First-principles data

[r²SCAN] Na3Rh2USe6 (C2/m): volume = 22.0 Å³/atom
[r²SCAN] Sc₃Ir₂PdAl₃ (P-62m): volume = 17.2 Å³/atom
[r²SCAN] CdP₂O₆ (Pbca): volume = 12.9 Å³/atom [expt.: volume = 12.86 Å³/atom (diffraction)]
[r²SCAN] K₆BiF₁₂ (R-3): volume = 21.0 Å³/atom
[r²SCAN] Sm₂ReC₂ (Pnma): volume = 17.6 Å³/atom
[r2SCAN+rVV10] C10H26Cl2MgN6O8 (P-1): volume = 9.0 Å³/atom [expt.: volume = 10.10 Å³/atom (293 K, diffraction)]
[r2SCAN+rVV10] Ga₆SnTe₁₀ (C2): volume = 31.7 Å³/atom
[r²SCAN] CaYIn₄ (Pmmm): volume = 25.9 Å³/atom
[r²SCAN] Ba₃Mg₂Zn (P4/mmm): volume = 39.1 Å³/atom
[r²SCAN] La2Rh4AgSb3 (P-4m2): volume = 21.3 Å³/atom
[r²SCAN] Mg₈IrAg₂ (Immm): volume = 19.1 Å³/atom
[r²SCAN] Hf₂TiGa₂ (P4/mbm): volume = 18.4 Å³/atom
[r2SCAN+rVV10] TaF₅ (P2₁/c): volume = 13.8 Å³/atom [expt.: TaF5 (C2/m): volume = 14.23 Å³/atom (diffraction)]
[r2SCAN+rVV10] Ag₂ScAlTe₄ (I-4): volume = 31.8 Å³/atom
[r²SCAN] MgNi₅As₃ (Cmcm): volume = 14.3 Å³/atom
[r²SCAN] CaTa₂Ru₃ (P4/mmm): volume = 17.2 Å³/atom
[r²SCAN] RbGaO₂ (Pbca): volume = 16.2 Å³/atom
[r²SCAN] Sr₂ZnIn₈ (P4/mmm): volume = 26.9 Å³/atom
[r²SCAN] Sr₂Pa(SH)S₄ (Cmc2₁): volume = 23.7 Å³/atom
[r2SCAN+rVV10] La7BBr12 (R-3): volume = 33.7 Å³/atom
[r²SCAN] La₂CdIn₅ (I4/mmm): volume = 26.9 Å³/atom
[r2SCAN+U+rVV10] CsTlFeBr₄ (P2₁/m): volume = 34.5 Å³/atom
[r2SCAN+rVV10] La₆P₂SBr₃ (C2/m): volume = 28.0 Å³/atom
[r²SCAN] MnIrZn₄ (Cmcm): volume = 13.8 Å³/atom
[r2SCAN+rVV10] AgIrBr₄ (C2/m): volume = 25.4 Å³/atom
[r2SCAN+rVV10] Sr2PmPaS6 (P21/c): volume = 26.5 Å³/atom
[r²SCAN] ZrZnSi (Pnma): volume = 16.3 Å³/atom
[r2SCAN+rVV10] K₂HoErTe₄ (P2/m): volume = 34.4 Å³/atom
[r²SCAN] TiNbFe₂ (P4/mmm): volume = 14.1 Å³/atom
[r²SCAN] Hf2In3 (P4/m): volume = 21.6 Å³/atom
[r2SCAN+rVV10] Ba₂ScAg₃Sb₄ (P-4m2): volume = 27.7 Å³/atom
[r2SCAN+U] LiMgCrF₆ (P-31c): volume = 10.3 Å³/atom